crystal  space group  method  volume [Å³ per atom]  lab value
NaYNiRuO6  P21  r2SCAN+U  11.0  -
La2GeI2  Pmc21  r2SCAN+rVV10  35.0  La2GeI2 (P-3m1): volume = 37.29 Å³/atom (diffraction)